ZnGaAsTe (Cc) by HSE06 hybrid DFT → calculated least direct gap 1.64 eV
CdCrO4 (Cmcm) by HSE06 hybrid DFT → calculated least direct gap 3.50 eV
CsPbF3 (P1) by r2SCAN+rVV10 → calculated least direct gap 3.76 eV
P2O3S2 (C2) by HSE06 hybrid DFT → calculated least direct gap 5.68 eV
HgScO2F (Pmmm) by HSE06 hybrid DFT → calculated least direct gap 4.29 eV, density 5.64 g/cm³, energy above competing phases 48 meV/atom
antiperovskite Sr3BiN by HSE06 hybrid DFT → calculated least direct gap 0.94 eV, density 5.68 g/cm³, energy above competing phases -153 meV/atom [lab value: optical gap 0.89 eV (at an unstated temperature, by diffuse reflectance, on a powder)]
Ca2PdBr6 (C2/m) by HSE06 hybrid DFT → calculated least direct gap 1.97 eV
WO3 (Cmcm) by HSE06 hybrid DFT → calculated least direct gap 2.88 eV [lab value: WO3 (P21/c): smallest direct gap 3.5 eV (direct optical gap, photoelectrochemical)]
Li2Be(CN2)2 (P42/mcm) by HSE06 hybrid DFT → calculated least direct gap 5.38 eV, density 1.52 g/cm³, energy above competing phases 27 meV/atom
Cs3VTe2S2 (Fmm2) by HSE06 hybrid DFT → calculated least direct gap 1.99 eV
PbPoO3 (P41) by r2SCAN meta-GGA → calculated least direct gap 2.77 eV
NaCdSb (Pnma) by HSE06 hybrid DFT → calculated least direct gap 0.57 eV
Cs2SrGeO4 (P21/m) by HSE06 hybrid DFT → calculated least direct gap 5.00 eV
Li3OF (R-3m) by r2SCAN meta-GGA → calculated least direct gap 5.57 eV
In3AsSe2S (Cm) by HSE06+D3 → calculated least direct gap 1.48 eV, density 5.42 g/cm³, energy above competing phases 11 meV/atom
NaCuS (P63/mmc) by HSE06 hybrid DFT → calculated least direct gap 1.59 eV
Ga2(NH2)Cl4 (P1) by HSE06 hybrid DFT → calculated least direct gap 4.96 eV
Sr2AuBi (Fm-3m) by HSE06 hybrid DFT → calculated least direct gap 0.67 eV
RbIF2 (Pnnm) by HSE06 hybrid DFT → calculated least direct gap 4.18 eV
LaSCl (P4/nmm) by HSE06 hybrid DFT → calculated least direct gap 4.00 eV
KScO2 (R-3m) by HSE06 hybrid DFT → calculated least direct gap 5.89 eV
CuGe2P3 (Imm2) by HSE06 hybrid DFT → calculated least direct gap 0.57 eV, density 4.34 g/cm³, energy above competing phases 7 meV/atom [lab value: CuGe2P3 (E1, F-43m): optical gap 0.9 eV (powder, 300 K, diffuse reflection); CuGe2P3 (phase not stated): density 4.318 g/cm³]
AuSbO4 (Cmmm) by HSE06 hybrid DFT → calculated least direct gap 2.67 eV
ZnGaTeCl3 (C2/m) by HSE06 hybrid DFT → calculated least direct gap 3.46 eV
TaO2I (Cmcm) by HSE06 hybrid DFT → calculated least direct gap 1.86 eV
Ba2YAsO6 (Fm-3m) by HSE06 hybrid DFT → calculated least direct gap 5.42 eV
In2AlAsTe3 (Pm) by HSE06 hybrid DFT → calculated least direct gap 0.48 eV, density 5.23 g/cm³, energy above competing phases 34 meV/atom
CdGeO3 ilmenite (R-3) by HSE06 hybrid DFT → calculated least direct gap 3.52 eV
CsCu3Se2 (P-3m1) by HSE06 hybrid DFT → calculated least direct gap 2.96 eV, density 4.24 g/cm³, energy above competing phases -28 meV/atom
ZnTi(BO3)2 (R-3) by HSE06 hybrid DFT → calculated least direct gap 4.47 eV
NaMgSb (P4/nmm) by HSE06 hybrid DFT → calculated least direct gap 1.72 eV
h-GaTe by HSE06 hybrid DFT → calculated least direct gap 1.50 eV [lab value: GaTe (P63/mmc): smallest direct gap 1.45 eV (film, optical transmission)]